ZrTi5S8 (space group Cmmm) / OFR2 / cell volume per atom: 16.8 Å³ per atom
Ti3In (space group Cmcm) / DFT (LDA) / cell volume per atom: 16.8 Å³ per atom
Ca1 Ge4 O9 (space group C2), -1% biaxial strain parallel to (010) / MACE-MPA-0 (machine-learned potential) / cell volume per atom: 12.5 Å³ per atom
Al1 In1 Se8 W2 (space group Cm) / DFT-PBEsol / cell volume per atom: 21.8 Å³ per atom
Ge1 Si3 Ti1 Zr1 (space group C2), +1.2% [001] uniaxial strain / PET-MAD-S 1.6 (machine-learned potential) / cell volume per atom: 15.9 Å³ per atom
bismuth orthotantalate (BiTaO4) (space group I41/amd) / MACE-MPA-0 (machine-learned potential) / cell volume per atom: 16.1 Å³ per atom [experimental value: BiTaO4 (Pnna): volume = 13.72 Å³/atom (diffraction)]
Al3 Ir1 Mo3 Pt1 (space group P3), ordered P3 structure with 50% unlike-atom pairs / r2SCAN+rVV10 / cell volume per atom: 14.9 Å³ per atom
At1 I7 Pb4 (space group Cm) / DFT (LDA) / cell volume per atom: 39.4 Å³ per atom